DFT results

EAM (force field) predicts that Cu₂AuAg in Pmm2 ((001) plane strained biaxially by -1%) has a volume of 15 Å^3/atom.
r2SCAN predicts that KBiHf₂O₆ in Amm2 (P = 5 GPa) has a hole conductivity effective mass (directional harmonic mean) of 1.708 m_e.
AM05 gives Ni6GaAl in P4/mmm a calculated band-gap energy of 0.0 eV.
PBE gives LaRu₂Si₂ in I4/mmm a density of states within about 0.2 eV of the Fermi energy of 0.448 states/eV per atom, an isotropically averaged Drude plasma energy of 4.125 eV, a basal-plane Drude plasma energy ħω_p of 3.296 eV, an unscreened plasma frequency along c of 5.414 eV, an orientationally averaged ρλ figure of merit of 16.17 10⁻¹⁶ Ω m² and a ρλ perpendicular to the c-axis of 24.57 10⁻¹⁶ Ω m².
LDA gives H4InNF4 in I4/mcm (on the lattice of H4GaNF4) a calculated band-gap energy of 4.2 eV.
PBE gives LaNbO4 in P-4m2 (on the lattice of LuNbO4) a lowest zone-center optical phonon frequency (negative if imaginary) of -222.6 1/cm.
GLLB-SC predicts that NaN3 in C2/m (at 4.5 GPa) has a calculated band-gap energy of 6.7 eV.
PBE gives ScPd₅ in F-43m a density of states within about 0.2 eV of the Fermi energy of 0.830 states/eV per atom.
PBE gives manganese metastannate (MnSnO₃) in R-3 (cell parameters taken from MnGeO₃) a magnetic moment per atom of 0.0 Bohr magnetons per atom.
vdW-DF-cx gives delafossite silver indium oxide a lowest zone-center optical phonon frequency (negative if imaginary) of 77.01 1/cm.
PBEsol gives MgTiGeO₅ in Amm2 ((010) plane strained biaxially by -1.2%) a conduction-band effective mass of 1.05 m_e.
GFN1-xTB (tight binding) gives ordered W₀.₂Mo₀.₈S₂ in Cm ((100) plane strained biaxially by +1%) a hole conductivity effective mass (directional harmonic mean) of 0.893 m_e, a strain-induced change in total energy of 1.214 meV/atom and an avg. in-plane stress (+ = tension) of 1.100 GPa.
PBE gives niobium subcarbide (Nb₂C) in Pbcn (cell parameters taken from Mo₂C) a density of states within about 0.4 eV of the Fermi energy of 0.469 states/eV per atom.
PBEsol gives Sn₄GePb₇ in Cm a density of states within about 0.4 eV of the Fermi energy of 0.252 states/eV per atom.
rev-vdW-DF2 gives B₂NSb in P3m1 a calculated band-gap energy of 0.0 eV.
LDA predicts that magnesium metagermanate ilmenite (cell parameters taken from MgTiO₃) has an average nearest-neighbor distance of 1.909 Å and an average of the 6 shortest interatomic distances from the Ge site of 1.917 Å.
In the lab, unstrained MoN (P63mc) shows a band gap of 0 eV (a metal, no gap). PBE predicts that MoN in P63/mmc (-1.5% biaxial strain in the (0001) plane) has a calculated band-gap energy of 0.0 eV.
MACE-MPA-0 (machine-learned potential) gives ordered Ta₀.₂₅Nb₀.₇₅C in Imm2 (remark: without LO-TO splitting) a highest Γ-point phonon frequency of 524 1/cm.
PBEsol predicts that La2CH2 in I-4m2 has a D_calc of 3.857 g/cc, an average nearest-neighbor distance of 2.389 Å, a lattice parameter along the a axis of 4.191 Å, a lattice parameter c of 14.31 Å and an average of the 5 shortest interatomic distances from the La site of 2.409 Å.
SevenNet-0 (machine-learned potential) gives CsTaTe₃ in P6₃/mmc a lowest zone-center optical phonon frequency (negative if imaginary) of -38.52 1/cm.
LDA gives BaSrTi2O6 in I4mm (remark: doubtful: it includes the strain energy of another functional's geometry) an E − E(Pmm2 ordering) of 6.878 meV/atom.
r²SCAN+D3(BJ) gives Cs2SnPbCl6 in P4/mmm a calculated band-gap energy of 1.4 eV.
revPBE+D3(BJ) gives gold monobromide (AuBr) in P4₂/ncm (ε_[100] = -0.75%, uniaxial) a hole conductivity effective mass (directional harmonic mean) of 0.732 m_e.
PBE0@PBE gives ordered Ga₀.₇₅Al₀.₂₅P in Amm2 ((001) plane strained biaxially by +0.75%) a calculated band-gap energy of 2.8 eV.